DFT results

r2SCAN+D4 predicts that Li2TeIBr5 [Cm, No. 8] (+2% strain along the [100] axis, no transverse cell relaxation) has a theoretical minimum direct band gap of 2.403 eV. WC predicts that Sc2InAlN4 [Pm, No. 6] has a theoretical minimum direct band gap of 2.108 eV. DD-r2SCANH gives In4AlGaN6 [Pm] a theoretical minimum direct band gap of 1.450 eV. hybrid DFT (HSE06) predicts that MgCdZn2S4 [Amm2, No. 38] has a theoretical minimum direct band gap of 3.085 eV. B3PW91 gives AgAlSe2 [P-4m2, No. 115] a theoretical minimum direct band gap of 2.003 eV. When AgAlSe2 (I-42d) is measured, the band gap is 2.55 eV. hybrid DFT (HSE06) gives Ba2SnPbO6 [C2/m, No. 12] (-1% [100] uniaxial strain) a theoretical minimum direct band gap of 1.468 eV, a strain energy of 0.953 meV per atom and a uniaxial stress (tension positive) of -2.073 GPa. HISS predicts that Bi4Te4SeS [P2/m, No. 10] (lattice parameters set to Sn4Te4SeS values) has a theoretical minimum direct band gap of 0.610 eV. rMS-RPBEl predicts that GaAl4N5 [I-4] (at 2.5 GPa) has a theoretical minimum direct band gap of 3.841 eV. rVV10 gives WF3 [C2/m] (+0.8% biaxial strain in the (001) plane) a theoretical minimum direct band gap of 0.533 eV. LC-ωPBE predicts that Y2Ga2AlN5 [R3m, No. 160] has a theoretical minimum direct band gap of 7.749 eV. AM05 gives MgCd4S2Se3 [Imm2] a theoretical minimum direct band gap of 1.000 eV. hybrid DFT (HSE06) predicts that BeAg2TiSe4 [I-42m] (on the lattice of BeAg2TiS4) has a theoretical minimum direct band gap of 1.803 eV. DD-RSH-CAM predicts that thortveitite-type Sc2Si2O7 (-1.5% (100) biaxial strain) has a theoretical minimum direct band gap of 8.885 eV. AK13 predicts that B1 PbSe (sheared by +3% between the [110] and [001] axes) has a theoretical minimum direct band gap of 1.431 eV. In experiments on unstrained PbSe (rocksalt, Fm-3m), the smallest direct gap is 0.29 eV (300 K). HSE06+D3(BJ) predicts that TePBr [P3m1] has a theoretical minimum direct band gap of 1.221 eV, a reciprocal of the direction-averaged inverse hole effective mass of 0.627 m_0, an isotropic shear modulus μ (Hill approximation) of 25.76 GPa, a Young's modulus (Voigt–Reuss–Hill average) of 63.10 GPa, a single-crystal elastic constant C11 of 103.0 GPa and a single-crystal elastic constant C12 of 21.99 GPa. DFT (r2SCAN) gives m-HfO2 (+2% biaxial strain parallel to (010), zero out-of-plane strain) a theoretical minimum direct band gap of 4.680 eV. Experimentally, unstrained HfO2 (monoclinic, P21/c) has a smallest direct gap of 5.61 eV (powder, 300 K, diffuse reflectance). hybrid DFT (HSE06) predicts that CaTl2I4 [C2/m, No. 12] (-1.2% [010] uniaxial strain) has a theoretical minimum direct band gap of 3.547 eV. DFT-LDA predicts that chalcopyrite CdGeP2 has a theoretical minimum direct band gap of 0.605 eV. Experimentally, it has a band gap of 1.7 eV (single crystal, absorption edge and electroreflectance). DFT (r2SCAN) predicts that GaSb3Se4Te2 [R3m] (+0.8% biaxial strain in the (0001) plane) (remark: doubtful: the gap is so narrow that the bands may be crossed or inverted) has a theoretical minimum direct band gap of 0.486 eV. HISS predicts that KNbO3 [Amm2] (+2.25% shear strain between [001] and [100]) has a theoretical minimum direct band gap of 5.236 eV. r2SCAN+rVV10 gives chalcostibite CuSbS2 (+1% [001] uniaxial strain) a theoretical minimum direct band gap of 1.074 eV. In experiments on unstrained CuSbS2 (Pnma), the smallest direct gap is 1.45 eV (powder, diffuse reflectance). DFT (r2SCAN) predicts that Rb2ZrClI3Br2 [Cm, No. 8] (+3% strain along the [001] axis, no transverse cell relaxation) has a theoretical minimum direct band gap of 2.344 eV. HSEsol predicts that SiGe [P4322, No. 95] (+2.4% strain along the [001] axis, no transverse cell relaxation) has a theoretical minimum direct band gap of 0.949 eV. DFT (r2SCAN) predicts that layered hexagonal MgMoN2 (+2% strain along the [0001] axis, no transverse cell relaxation) has a theoretical minimum direct band gap of 1.844 eV. DD-RSH-CAM gives Li3TaSe4 [P-43m, No. 215] a theoretical minimum direct band gap of 5.072 eV. r2SCAN+D3(BJ) predicts that K2HfTeO6 [Fm-3m] has a theoretical minimum direct band gap of 3.345 eV. MS1 gives Ag3AlGa2O6 [C2/m, No. 12] (+2% [001] uniaxial strain) a theoretical minimum direct band gap of 1.169 eV. MGGAC predicts that Ba3Ti2O7 [I4/mmm, No. 139] has a theoretical minimum direct band gap of 2.640 eV. hybrid DFT (HSE06) gives Mg2PbGePAs3 [P1, No. 1] (lattice parameters set to Mg2SnPbPAs3 values) a theoretical minimum direct band gap of 0.843 eV. LC-ωPBE gives YTlSSe [P-6m2] (-2.4% uniaxial strain along [0001]) a theoretical minimum direct band gap of 7.304 eV, a strain energy of 3.640 meV per atom and a uniaxial stress (tension positive) of -1.754 GPa. evGW@r2SCAN gives Sc3InO6 [P-3m1] a theoretical minimum direct band gap of 4.997 eV. B3LYP predicts that Au2MgSiSe2Te2 [C2, No. 5] (lattice parameters set to Au2CdSiSe2Te2 values) has a theoretical minimum direct band gap of 1.897 eV.